Task: estimate the PBEsol result for HfFeRhIn in P4/nmm.
Answer: average volume per atom 15.4 Å3/atom

Q: What does r²SCAN+D3(BJ) give for willemite-type Zn2GeO4 (-1% uniaxial strain along [0001])?
A: The average volume per atom is 13.1 Å3/atom.
Measurements on unstrained Zn2GeO4 (R-3) find a volume of 13.41 Å³/atom (diffraction).

Q: What does SevenNet-l3i5 (machine-learned potential) give for YZrSbO6 in P312?
A: The average volume per atom is 13.8 Å3/atom.

Task: estimate the SevenNet-l3i5 (machine-learned potential) result for LaInAl2O6 in R32.
Answer: average volume per atom 10.8 Å3/atom